First-principles data

| Formula | Symmetry | Case | Method | Remark | Calculated energy gap [eV] | expt. |
|---|---|---|---|---|---|---|
| trigonal La<sub>2</sub>Cs<sub>2</sub>TeSe<sub>3</sub> | P3m1 | - | HSE06 hybrid DFT | - | 2.37 | - |
| Cu2SiSe4 | I-42m | +2.4% biaxial strain in the (110) plane, other dimensions held | HSE06 hybrid DFT | - | 0.00 | - |
| AlSiO3 | P-31m | +1% biaxial strain in the (0001) plane | GLLB-SC | doubtful: the result may have an error that comes from the set-up or the analysis | 8.23 | - |
| trigonal ZnMg<sub>5</sub>Se<sub>3</sub>Te<sub>3</sub> | P3m1 | +1.5% biaxial strain in (11-20), no Poisson relaxation | TPSSh | - | 2.35 | - |
| triclinic AlGaCaSe<sub>2</sub>TeS | P1 | - | HSE06 hybrid DFT | - | 2.98 | - |
| monoclinic Na<sub>6</sub>H<sub>4</sub>ClF | C2/m | - | DSH | - | 6.81 | - |
| rhombohedral ZnSnEu<sub>3</sub>Te<sub>5</sub> | R3m | under biaxial strain of -1.5% in the (0001) plane | r2SCAN meta-GGA | - | 0.00 | - |
| Ag3BiSe4 | Fmm2 | - | HSE06 hybrid DFT | - | 0.00 | - |
| C5H8F4N2O | C2/c | at 1 GPa | HSE06+D3(BJ) | - | 6.39 | - |
| FeTi2Si2 | Immm | - | MS0 | - | 0.00 | - |
| C40 TiSi2 | P6222 | +1% uniaxial strain along [1-100] | HSE06 hybrid DFT | - | 0.00 | unstrained TiSi2 (Fddd): band gap 0 eV (a metal, no gap) |
| tetragonal CH<sub>4</sub>P<sub>2</sub>O | P-42<sub>1</sub>m | P = 3 GPa | r2SCAN+D3(BJ) | - | 1.74 | - |
| lanthanum stannate pyrochlore | - | uniaxially strained by +3% along [110] | HSEsol | - | 4.15 | unstrained La2Sn2O7 (cubic, Fd-3m): optical gap 3.93 eV (hydrothermal powder, 13 nm crystallites, from absorption edge, UV-vis diffuse reflectance) |
| C3H12InN | R3m | - | rev-vdW-DF2 | - | 4.80 | - |
| hexagonal RuAlTi<sub>2</sub>N<sub>4</sub> | P-6m2 | - | HSE06 hybrid DFT | - | 0.00 | - |
| orthorhombic copper cadmium tin sulfide | Pmm2 | - | r2SCAN meta-GGA | - | 0.00 | Cu2CdSnS4 (tetragonal, I-42m): band gap 1.39 eV |
| tetragonal HfPd<sub>2</sub>Ge<sub>2</sub> | I4/mmm | in the Co<sub>2</sub>HfGe<sub>2</sub> lattice | HSE06 hybrid DFT | - | 0.00 | - |
| trigonal Sn<sub>9</sub>Si<sub>7</sub> | P3m1 | +1.5% biaxial strain in (0001), no Poisson relaxation | DFT (PBEsol) | - | 0.00 | - |
| tetragonal Bi<sub>2</sub>LaO<sub>4</sub>Cl | P4/mmm | +1% biaxial strain in (001), no Poisson relaxation | HSE06 hybrid DFT | - | 2.13 | unstrained Bi2LaO4Cl (P21/c): band gap 2.79 eV (powder, optical absorption edge) |
| W2Si3 | C2/m | - | EV93 | - | 0.00 | - |
| monoclinic AlNi<sub>4</sub>Ca<sub>4</sub> | C2/m | - | DFT (PBEsol) | - | 0.00 | - |
| orthorhombic C<sub>2</sub>H<sub>2</sub>N<sub>2</sub>S<sub>2</sub> | Pbca | - | HISS | - | 4.27 | - |
| hexagonal CoTi<sub>3</sub>Hf<sub>3</sub>SeS | P-6 | under biaxial strain of -0.8% in the (0001) plane | HSE06 hybrid DFT | - | 0.00 | - |
| Sc2C | P-3m1 | -2.25% biaxial strain in the (0001) plane | r2SCAN meta-GGA | - | 0.00 | - |
| tetragonal Zn<sub>2</sub>BeMg<sub>2</sub>Te<sub>5</sub> | I-4m2 | - | revTPSS | - | 2.04 | - |
| Hf2S3Te | P3m1 | - | HSE06 hybrid DFT | - | 0.00 | - |
| Cd3HgS3Se | P4/mmm | - | LDA+SOC | - | 0.00 | - |
| tetragonal UNa<sub>4</sub>O<sub>5</sub> | I4/m | - | DFT-LDA | - | 2.16 | - |
| CsMg3ZnSbAs2 | Pmm2 | - | sX-LDA | - | 1.07 | - |
| orthorhombic carbon ditelluride | Cmce | - | rev-vdW-DF2 | doubtful: two programs disagree under rev-vdW-DF2 | 0.21 | - |
| BaSrSTe | R3m | - | DFT (PBEsol) | - | 1.43 | - |
| Mn3IrRhSe8 | Cm | at 2 GPa | OFR2 | not the ground state | 0.00 | - |